Simulation summary

hexagonal WC, -3% isotropic strain within the (112̄0) plane
functional: PET-MAD-S 1.6 (machine-learned potential)
volume: 10.1 Å³ per atom
lab value: unstrained WC (P-6m2): volume = 10.38 Å³/atom (diffraction)

CaNiPd in Imma
functional: r2SCAN
volume: 16.9 Å³ per atom

TaNb₃P₄ in Cm
functional: PBEsol
volume: 15.5 Å³ per atom

InGa3PSb3 in P3m1
functional: PET-OMAD-S (machine-learned potential)
volume: 27.7 Å³ per atom

Ir3Ga2Al in P4/mmm
functional: HSE06
volume: 13.6 Å³ per atom

Hg₅S₄Se in I4/mmm
functional: LDA
volume: 20.3 Å³ per atom

CsRbSn2O3 in R-3m, -0.8% biaxial strain in the (10-10) plane
functional: PBEsol
volume: 24.1 Å³ per atom

Sc₃CuAl₂ in P4/mmm
functional: SevenNet-l3i5 (machine-learned potential)
volume: 18.8 Å³ per atom